[PET-MAD-S 1.6 (machine-learned potential)] HfTiN2 [R3m] (remark: without LO-TO splitting): highest phonon wavenumber at q = 0 (without LO–TO splitting) = 531 cm⁻¹
[PBEsol] PdLi₂Se₂ [Immm] (remark: without LO-TO splitting): highest phonon wavenumber at q = 0 (without LO–TO splitting) = 449 cm⁻¹
[PBEsol] InCa₃ [Fm3̄m], +1.5% (111) biaxial strain (remark: without LO-TO splitting): highest phonon wavenumber at q = 0 (without LO–TO splitting) = 186 cm⁻¹
[vdW-DF-C09] 1T-PtSe₂, +2.4% (0001) biaxial strain (remark: without LO-TO splitting): highest phonon wavenumber at q = 0 (without LO–TO splitting) = 209 cm⁻¹
[MACE-MPA-0+D3(BJ) (machine-learned potential)] Zn₂CdMgO₄ [R3m] (remark: without LO-TO splitting): highest phonon wavenumber at q = 0 (without LO–TO splitting) = 597 cm⁻¹
[rev-vdW-DF2] hexagonal WC [P6̄m2] (remark: without LO-TO splitting): highest phonon wavenumber at q = 0 (without LO–TO splitting) = 613 cm⁻¹
[EAM (force field)] AlCoTa [Cmmm] (remark: doubtful: it relaxed to a cell whose proportions differ from the given one's by over 8%; without LO-TO splitting): highest phonon wavenumber at q = 0 (without LO–TO splitting) = 319 cm⁻¹
[PET-OMat-S (machine-learned potential)] AgSrOF [P4/nmm], at 2 gigapascals (remark: without LO-TO splitting): highest phonon wavenumber at q = 0 (without LO–TO splitting) = 373 cm⁻¹
[GFN1-xTB (tight binding)] SiC [P6̄m2], +3.6% biaxial strain parallel to (0001), zero out-of-plane strain (remark: without LO-TO splitting): highest phonon wavenumber at q = 0 (without LO–TO splitting) = 709 cm⁻¹; vs measured: unstrained SiC (3C (zinc blende), F-43m): highest zone-centre phonon = 797.5 cm⁻¹ (292 K, FTIR reflectance)
[PBEsol] rocksalt PbTe, -1% (001) biaxial strain (remark: without LO-TO splitting): highest phonon wavenumber at q = 0 (without LO–TO splitting) = 56 cm⁻¹; vs measured: unstrained PbTe (rocksalt, Fm-3m): highest zone-centre phonon = 31.46 cm⁻¹ (296 K, inelastic neutron scattering)
[PBEsol] RuAs₂ [Pnnm], lattice fixed to that of RuP₂ (remark: without LO-TO splitting): highest phonon wavenumber at q = 0 (without LO–TO splitting) = 396 cm⁻¹
[SevenNet-0 (machine-learned potential)] TiC2O6 [C222] (remark: without LO-TO splitting): highest phonon wavenumber at q = 0 (without LO–TO splitting) = 1175 cm⁻¹
[PBEsol] SnZnPSb [I2₁2₁2₁] (remark: without LO-TO splitting): highest phonon wavenumber at q = 0 (without LO–TO splitting) = 300 cm⁻¹
[PET-OMAD-S (machine-learned potential)] SnZr₂HfS₈ [C2/m] (remark: without LO-TO splitting): highest phonon wavenumber at q = 0 (without LO–TO splitting) = 320 cm⁻¹
[PBE+D3(BJ)] PbSrAsBr [Pmm2] (remark: without LO-TO splitting): highest phonon wavenumber at q = 0 (without LO–TO splitting) = 179 cm⁻¹
[MACE-MPA-0 (machine-learned potential)] Pt₃Sc [Pm3̄m], lattice fixed to that of ScGa₃ (remark: without LO-TO splitting): highest phonon wavenumber at q = 0 (without LO–TO splitting) = 169 cm⁻¹
[MACE-MPA-0 (machine-learned potential)] AlInNi₂ [P4/mmm] (remark: without LO-TO splitting): highest phonon wavenumber at q = 0 (without LO–TO splitting) = 260 cm⁻¹
[GFN1-xTB (tight binding)] AlB₅As₆ [Amm2] (remark: without LO-TO splitting): highest phonon wavenumber at q = 0 (without LO–TO splitting) = 947 cm⁻¹
[r2SCAN] cubic Mg₂Si (remark: without LO-TO splitting): highest phonon wavenumber at q = 0 (without LO–TO splitting) = 286 cm⁻¹; vs measured: highest zone-centre phonon = 267 cm⁻¹ (at 300 K)
[PBE] InAgTe₂ [I4̄2d] (remark: without LO-TO splitting): highest phonon wavenumber at q = 0 (without LO–TO splitting) = 154 cm⁻¹; vs measured: highest zone-centre phonon = 168 cm⁻¹ (far-infrared reflectivity)
[PBE] ZrMg [P6̄m2] (remark: without LO-TO splitting): highest phonon wavenumber at q = 0 (without LO–TO splitting) = 226 cm⁻¹
[PET-OMAD-S+D3(BJ) (machine-learned potential)] Al₃In₂P₅ [Imm2] (remark: without LO-TO splitting): highest phonon wavenumber at q = 0 (without LO–TO splitting) = 448 cm⁻¹
[LDA] CdPbCl₄ [P4/mmm] (remark: without LO-TO splitting): highest phonon wavenumber at q = 0 (without LO–TO splitting) = 243 cm⁻¹
[GFN1-xTB (tight binding)] Ga₃InN₄ [P4̄m2], +1.2% (001) biaxial strain (remark: without LO-TO splitting): highest phonon wavenumber at q = 0 (without LO–TO splitting) = 481 cm⁻¹
[r2SCAN] Si₂GeSn [P4̄m2], [001] axis strained uniaxially by -1% (remark: without LO-TO splitting): highest phonon wavenumber at q = 0 (without LO–TO splitting) = 384 cm⁻¹
[MACE-MPA-0 (machine-learned potential)] Pb6HgZnSe8 [P2/m] (remark: without LO-TO splitting): highest phonon wavenumber at q = 0 (without LO–TO splitting) = 298 cm⁻¹
[PBEsol] Cu₃NaO₂ [R3̄m] (remark: without LO-TO splitting): highest phonon wavenumber at q = 0 (without LO–TO splitting) = 663 cm⁻¹
[PET-MAD-S 1.6 (machine-learned potential)] SbVC₂, sheet (remark: without LO-TO splitting): highest phonon wavenumber at q = 0 (without LO–TO splitting) = 747 cm⁻¹
[PBE+D3(BJ)] WMoS₄ [P6̄m2], -1% (0001) biaxial strain (remark: without LO-TO splitting): highest phonon wavenumber at q = 0 (without LO–TO splitting) = 471 cm⁻¹
[PET-OMAD-S (machine-learned potential)] CuW₃Ti₂ [C2] (remark: without LO-TO splitting): highest phonon wavenumber at q = 0 (without LO–TO splitting) = 291 cm⁻¹
[MACE-MPA-0 (machine-learned potential)] Al₂NiLi [Fm3̄m], at 8 gigapascals (remark: without LO-TO splitting): highest phonon wavenumber at q = 0 (without LO–TO splitting) = 526 cm⁻¹
[PET-OMat-S (machine-learned potential)] FeBi₂ScO₆ [R3], +2.25% (0001) biaxial strain (remark: not the ground state; without LO-TO splitting): highest phonon wavenumber at q = 0 (without LO–TO splitting) = 604 cm⁻¹